Calculated properties

crystal  symmetry  case  expt.  theory  result
Ga7AlN5As3  P3m1  ε_biax = -4.5% in the (0001) plane  -  DFT (PBEsol)  near-Fermi-level density of states (DOS, window half-width ≈ 0.4 eV) 0.139 states/eV per atom; energy relative to the unstrained structure 49.37 meV per atom; direction-averaged in-plane stress σ_ip (positive for tension) -12.36 GPa
ZrTa2SiC2  P63mc  on the lattice of ZrTa2AlC2  -  r2SCAN meta-GGA  near-Fermi-level density of states (DOS, window half-width ≈ 0.4 eV) 0.361 states/eV per atom
Ti3Li  P4/mmm  -  -  r2SCAN meta-GGA  formation enthalpy 0.17 eV atom⁻¹
In5AlP4Sb2  P3m1  -  -  r2SCAN meta-GGA  average volume per atom 27.7 Å^3/atom
Ga3AlP2Sb2  Cmm2  +1.5% axial strain in the [001] direction  -  B3LYP  calculated minimum direct band gap 1.111 eV; energy relative to the unstrained structure 1.457 meV per atom; uniaxial stress σ (positive in tension) 1.226 GPa
Be3Hg2ZnS6  P3m1  -  -  PET-OMAD-S (machine-learned potential)  single-crystal elastic constant C44 32.22 GPa; Poisson's ratio (Voigt–Reuss–Hill average) 0.293; longitudinal sound velocity v_l (polycrystalline) 4.816 km/s; speed of sound (shear waves, polycrystal) 2.605 km/s; Debye temperature from elastic constants 328.4 K
rutile tin dioxide  -  ε_biax = +1.2% in the (110) plane  unstrained SnO2 (P42/mnm): volume 11.97 Å³/atom (diffraction)  rigid-ion Morse (force field)  average volume per atom 12.2 Å^3/atom
SrPbF6 (strontium hexafluoroplumbate)  R-3  -  -  r2SCAN meta-GGA  softest optical mode frequency at q = 0 (negative if unstable) 58.79 1/cm; mean electronic dielectric constant ε_∞ 1.999; mean long-wavelength refractive index 1.414; birefringence Δn (n_e − n_o) 0.008
Sr3Ca3GeO8  C2/m  -  -  r2SCAN meta-GGA  avg. distance from Ca to its 6 NNs 2.441 Å; avg. distance from Sr to its 6 NNs 2.479 Å
Tl2ICl  Amm2  -1% biaxial strain in the (001) plane  -  rVV10  out-of-plane strain ε_⊥ for the (001) orientation 0.502 %
epsilon-nickel nitride  -  -  -  PET-OMat-S (machine-learned potential)  softest optical mode frequency at q = 0 (negative if unstable) 148.7 1/cm
Lu3GeSe2  Immm  -  -  DFT (PBEsol)  mass per unit volume 9.483 g/cc; mean nearest-neighbour distance 2.769 Å; unit-cell parameter a 3.979 Å; lattice parameter b 5.586 Å; unit-cell parameter c 11.90 Å; average distance from the Lu site to its 6 nearest neighbors 2.805 Å
MgPd5  Cmmm  at 1.5 GPa  -  r2SCAN meta-GGA  average volume per atom 14.9 Å^3/atom
DyPtSi3  I4mm  -  -  r2SCAN meta-GGA  near-Fermi-level density of states (DOS, window half-width ≈ 0.2 eV) 0.630 states/eV per atom; spin polarization ratio near the Fermi energy -55.36 %; largest on-site spin moment 4.535 μB
Zr2MoAu  Fm-3m  +1% biaxial strain in the (001) plane  -  EAM (force field)  average volume per atom 20.4 Å^3/atom
CaMg3Ta2N6  P1  -  -  PET-OMat-S (machine-learned potential)  formation enthalpy -1.16 eV atom⁻¹